PBEsol run on K2Hg2BiSb in #187 (remark: without LO-TO splitting) finished: top zone-centre optical mode = 130 cm^-1
PBE run on Ga3AlO6 in #146, -1% (0001) biaxial strain finished: harmonic mean of the directional hole effective masses = 1.424 mₑ, E(ε) − E(0) = 3.159 meV/atom, mean in-plane normal stress in the tension-positive convention = -4.873 GPa
PBE run on high quartz (SiO2), +4.5% biaxial (0001) strain at constant perpendicular cell length finished: E(ε) − E(0) = 47.01 meV/atom, mean in-plane normal stress in the tension-positive convention = 11.53 GPa
rev-vdW-DF2 run on PbGe2C in P3m1, -3% biaxial strain in the (0001) plane, other dimensions held finished: near-Fermi-level density of states (DOS, window half-width ≈ 0.2 eV) = 0.433 states/eV per atom, mean Fermi velocity ⟨vF⟩ = 5.839 10⁵ m/s, mean in-plane normal stress in the tension-positive convention = -7.492 GPa
PET-MAD-S 1.6 (machine-learned potential) run on L12 TaIr3 in Pm-3m finished: isotropic shear modulus μ (Hill approximation) = 208.9 GPa, aggregate Young's modulus Y (VRH) = 499.3 GPa, C11 = 498.2 GPa, C12 = 160.4 GPa, C44 = 240.7 GPa, Poisson's ratio νH in the Hill approximation = 0.195
LDA run on TaW3S8 in #187 finished: near-Fermi-level density of states (DOS, window half-width ≈ 0.4 eV) = 0.174 states/eV per atom
Tersoff (force field) run on zinc-blende GaAs in F-43m, -3% uniaxial strain along [001], other dimensions held finished: E(ε) − E(0) = 8.055 meV/atom, σ (uniaxial, tension positive) = -3.856 GPa
PBE+D3(BJ) run on As2Se3 in #12, -1% (100) biaxial strain finished: lowest zone-centre optic mode frequency (negative when imaginary) = 55.01 cm^-1
LDA run on CrN in #139, +2.4% biaxial (001) strain at constant perpendicular cell length (remark: doubtful: the average over energy may be far from the value at the Fermi level itself, and can even change the other way) finished: near-Fermi-level density of states (DOS, window half-width ≈ 0.4 eV) = 0.778 states/eV per atom
LDA run on VReS2Se2 in #156, in the unit cell of MoReS2Se2 finished: magnetic moment = 0.00 μB per atom
SevenNet-0 (machine-learned potential) run on BaCuGaP2 in I-4m2, +0.5% uniaxial strain along [100] finished: atomic volume = 21.0 Å³ per atom
LDA run on Ge3Si7 in Cm, -2% biaxial strain in the (100) plane finished: computed electronic band gap = 0.23 eV [lab value: Si0.70Ge0.30 (alloy, amorphous): optical gap = 1.5 eV (film, hydrogenated amorphous alloy)]
PBE run on LaYO3 in #156 finished: atomic volume = 15.2 Å³ per atom
PET-OMat-S (machine-learned potential) run on CeMgBiSb in P4/nmm finished: formation enthalpy = -0.56 eV per atom
WC run on PtNiGeSi in P21, +3% biaxial strain in the (100) plane, other dimensions held (remark: doubtful: it includes the strain energy of another functional's geometry) finished: E(ε) − E(0) = 16.43 meV/atom
r2SCAN+D3(BJ) run on WMoS2Se2 in #156, -3% (0001) biaxial strain finished: E(ε) − E(0) = 30.42 meV/atom, mean in-plane normal stress in the tension-positive convention = -8.919 GPa
r2SCAN run on Zr2SSe2Te, 2D sheet, +2% equibiaxial in-plane strain finished: E_vac − E_VBM = 5.30 eV
PBEsol run on SnSi2O6 in #5, uniaxially strained by +2% along [001] finished: longest Si bond length in the first coordination shell = 1.637 Å, mean strain normal to the load axis = -0.470 %
PBE run on Si2GeSn in #115, +0.75% (001) biaxial strain finished: atomic volume = 25.1 Å³ per atom
PET-OMat-S (machine-learned potential) run on InGa3Al2N6 in #8, -3% (001) biaxial strain finished: atomic volume = 11.5 Å³ per atom
PBEsol run on Mo in #225 finished: atomic volume = 15.5 Å³ per atom [lab value: Mo (Im-3m): volume = 15.57 Å³/atom (diffraction)]
PET-OMat-S (machine-learned potential) run on YIn4N5 in I4/mmm, on the lattice of YSc4N5 finished: lowest zone-centre optic mode frequency (negative when imaginary) = 85.58 cm^-1
MACE-MPA-0 (machine-learned potential) run on InGa2P3 in #119 finished: atomic volume = 22.8 Å³ per atom
r2SCAN run on CdZnS2 in #186, ordered P3m1 structure with 50% unlike-atom pairs finished: density = 4.485 g/cc, average nearest-neighbor distance ⟨dNN⟩ = 2.385 Å